Calculated properties

Calculations on a neutral K vacancy in KMg2Cd2As3 (R-3m) (32-atom cell) with hybrid DFT (HSE06) yield a theoretical width of the largest electronic gap close to E<sub>F</sub> of 0.896 eV and a theoretical energy gap between occupied and unoccupied states of 0.000 eV.

With GW (G0W0@r²SCAN), we obtain for a Te substitutional on Mo (Te<sub>Mo</sub>) (site 1 of 2) in β′-molybdenum trioxide (1 in every 8 substituted) a theoretical width of the largest electronic gap close to E<sub>F</sub> of 2.930 eV and a theoretical energy gap between occupied and unoccupied states of 2.930 eV. In experiments on undoped MoO3 (Pnma), the band gap is 2.8 eV (powder, diffuse reflectance).

With DD-r²SCANH, we obtain for magnesium orthotitanate (P4<sub>1</sub>22, tetragonal) a theoretical width of the largest electronic gap close to E<sub>F</sub> of 6.214 eV and a theoretical energy gap between occupied and unoccupied states of 6.214 eV.

With hybrid DFT (HSE06), we obtain for Fe substituting for Ni in 2H-BaNiO3 (P63/mmc) (1 in 6) (remark: doubtful) a theoretical width of the largest electronic gap close to E<sub>F</sub> of 2.434 eV.

Calculations on Cs2BrClF2 (I4mm) with hybrid DFT (HSE06) yield a theoretical width of the largest electronic gap close to E<sub>F</sub> of 4.290 eV and a theoretical energy gap between occupied and unoccupied states of 4.290 eV.

With evGW0@r²SCAN, we obtain for Ag<sub>2</sub>HgS<sub>2</sub>Se<sub>2</sub>Sn (C2, monoclinic) a theoretical width of the largest electronic gap close to E<sub>F</sub> of 0.386 eV and a theoretical energy gap between occupied and unoccupied states of 0.386 eV.

Calculations on rhombohedral Al4C3 (R-3m) with DD-r²SCANH yield a theoretical width of the largest electronic gap close to E<sub>F</sub> of 2.387 eV and a theoretical energy gap between occupied and unoccupied states of 2.387 eV. As measured, it has a band gap of 3.0 eV (approximate value).

Calculations on an O substitutional on Cl (O<sub>Cl</sub>) in ClN<sub>3</sub>Pb (P2<sub>1</sub>/m, monoclinic) (1 in every 6 substituted) with hybrid DFT (HSE06) (remark: doubtful: the run may have ended in a false, metastable or unconverged electronic or spin state) yield a theoretical width of the largest electronic gap close to E<sub>F</sub> of 3.633 eV and a theoretical energy gap between occupied and unoccupied states of 0.000 eV.

Calculations on I substituting for Te in Cd4Se3Te (Pc) (1 in 4) with MS1 yield a theoretical width of the largest electronic gap close to E<sub>F</sub> of 0.847 eV and a theoretical energy gap between occupied and unoccupied states of 0.000 eV.

With hybrid DFT (HSE06), we obtain for ISe<sub>2</sub>Tl<sub>5</sub> (I4/mcm, tetragonal) a theoretical width of the largest electronic gap close to E<sub>F</sub> of 1.172 eV and a theoretical energy gap between occupied and unoccupied states of 1.172 eV.

With DFT (r2SCAN), we obtain for Pb<sub>8</sub>SbSe<sub>4</sub>Sn<sub>8</sub>Te<sub>11</sub> (R3m, rhombohedral) a theoretical width of the largest electronic gap close to E<sub>F</sub> of 0.213 eV and a theoretical energy gap between occupied and unoccupied states of 0.000 eV.

With hybrid DFT (HSE06), we obtain for Al<sub>3</sub>N<sub>2</sub>P (Cm, monoclinic) a theoretical width of the largest electronic gap close to E<sub>F</sub> of 0.965 eV and a theoretical energy gap between occupied and unoccupied states of 0.965 eV.

With DFT (PBEsol), we obtain for a Na substitutional on Lu (Na<sub>Lu</sub>) in M'-type lutetium tantalate (1 in every 4 substituted) a theoretical width of the largest electronic gap close to E<sub>F</sub> of 3.907 eV and a theoretical energy gap between occupied and unoccupied states of 0.000 eV.

Calculations on a Nb substitutional on W (Nb<sub>W</sub>) in calcium tungstate (C2/c, monoclinic) (1 in every 4 substituted) with r²SCANh yield a theoretical width of the largest electronic gap close to E<sub>F</sub> of 4.436 eV, a theoretical energy gap between occupied and unoccupied states of 0.000 eV, a total spin moment per cell of 1 μ_B and a maximum local spin moment of 0.190 μ_B.

Calculations on ordered BeSiP<sub>1.5</sub>As<sub>0.5</sub> (C2, monoclinic) with HISS yield a theoretical width of the largest electronic gap close to E<sub>F</sub> of 1.984 eV and a theoretical energy gap between occupied and unoccupied states of 1.984 eV.

Calculations on a neutral interstitial F atom (F<sub>i</sub>) in BiLaO<sub>6</sub>Sc<sub>2</sub> (Pmm2, orthorhombic) (30-site supercell) with DFT (LDA) yield a theoretical width of the largest electronic gap close to E<sub>F</sub> of 2.703 eV and a theoretical energy gap between occupied and unoccupied states of 0.000 eV.